fluorite CaF2, at 4 GPa by GGA-PBEsol → volume per atom 13 A^3/atom; vs experimental value: CaF2 (Fm-3m) at ambient pressure: volume = 13.59 Å³/atom (diffraction)